According to HSE, AlB2-type hafnium diboride (P6/mmm) has an atomic volume of 10 A^3/atom. In the lab, it shows a volume of 9.90 Å³/atom (diffraction).
According to r2SCAN+SOC, YZrAl (P4/nmm) has an atomic volume of 25 A^3/atom.
According to PET-OMat-S (machine-learned potential), orthorhombic SnCSi$_{6}$ (Pmm2) has an atomic volume of 19 A^3/atom.
According to PET-OMat-S (machine-learned potential), hexagonal ScCaB$_{4}$ (P6/mmm) has an atomic volume of 11 A^3/atom.
According to GGA-PBEsol, rhombohedral Al$_{2}$PtBa (R$\bar{3}$m) has an atomic volume of 24 A^3/atom.
According to SCAN+rVV10, tetragonal SnBaLi$_{2}$O$_{4}$ (I$\bar{4}$2m) has an atomic volume of 14 A^3/atom.
According to vdW-DF3-opt1, tetragonal ZnMgO$_{2}$ (I4$_{1}$/amd) (external pressure of 2.5 GPa) has an atomic volume of 9 A^3/atom.
At the HSE level, rhombohedral Ag$_{8}$SF$_{6}$ (R$\bar{3}$) shows an atomic volume of 17 A^3/atom.
At the LDA level, monoclinic Al$_{2}$Ag$_{2}$SSe$_{3}$ (C2) shows an atomic volume of 22 A^3/atom.
According to GGA-PBEsol, baddeleyite-type titania (P2$_{1}$/c) (-1.5% isotropic strain within the (001) plane) has an atomic volume of 9 A^3/atom. Experiment gives unstrained TiO2 (P21/c) a volume of 8.68 Å³/atom (diffraction).
According to MACE-MPA-0 (machine-learned potential), Tl2Au2Se3S (Amm2) (+2.4% uniaxial strain along [010]) has an atomic volume of 30 A^3/atom.
At the r²SCAN level, monoclinic Sr$_{5}$BaSSe$_{3}$Te$_{2}$ (Cm) shows an atomic volume of 33 A^3/atom.
According to vdW-DF-cx, tetragonal AuTi$_{2}$ (I4/mmm) has an atomic volume of 17 A^3/atom.
According to LDA, Pt3Ag (Cmmm) has an atomic volume of 15 A^3/atom. Experimentally, Pt3Ag (Pm-3m) has a volume of 14.83 Å³/atom (diffraction).
At the GGA-PBEsol level, monoclinic InScN$_{2}$ (Cm) shows an atomic volume of 15 A^3/atom.
At the HSE level, YZrSnC (P-3m1) shows an atomic volume of 20 A^3/atom.
At the GGA-PBEsol level, orthorhombic SiGe (Imm2) shows an atomic volume of 22 A^3/atom.
At the MS0 level, TaTiSi (I4/mmm) shows an atomic volume of 16 A^3/atom.
At the BEEF-vdW level, tetragonal Co$_{2}$YGe$_{2}$ (I4/mmm) shows an atomic volume of 16 A^3/atom.
At the MS2 level, γ-molybdenum monocarbide (+3% isotropic strain within the (10$\bar{1}$0) plane) shows an atomic volume of 11 A^3/atom.
According to HSE, tetragonal SnV$_{2}$ (I4/mmm) (-1% isotropic strain within the (100) plane) has an atomic volume of 15 A^3/atom.
According to MS0, trigonal Sn$_{2}$TiHfC$_{4}$ (P3m1) has an atomic volume of 15 A^3/atom.
At the PET-OMAD-S (machine-learned potential) level, Rh2PdZn3 (P4/mmm) (at 12 GPa) shows an atomic volume of 13 A^3/atom.
At the SCAN+rVV10 level, tetragonal CdBaTe$_{2}$ (I$\bar{4}$m2) shows an atomic volume of 36 A^3/atom.
At the r2SCAN+rVV10 level, Sc4Ir (P-1) shows an atomic volume of 21 A^3/atom.
At the HSE level, tetragonal InLa$_{2}$Te (P4/mmm) shows an atomic volume of 35 A^3/atom.
According to HSE, triclinic Hg$_{4}$Mg$_{2}$Se$_{3}$S$_{3}$ (P1) has an atomic volume of 26 A^3/atom.
At the HSE level, orthorhombic Au$_{10}$VTa (Imm2) (remark: not the ground state; doubtful) shows an atomic volume of 17 A^3/atom.
According to vdW-DF3-opt1, hexagonal AlCuNiNb (P6$_{3}$mc) has an atomic volume of 14 A^3/atom.
At the r²SCAN level, cubic Zn$_{3}$MgTe$_{4}$ (P$\bar{4}$3m) shows an atomic volume of 30 A^3/atom.
According to PET-OMAD-S (machine-learned potential), hexagonal Zr$_{2}$S (P6$_{3}$/mmc) has an atomic volume of 20 A^3/atom.
At the PET-MAD-S 1.6 (machine-learned potential) level, La3Pb2Ga (P-3m1) shows an atomic volume of 31 A^3/atom.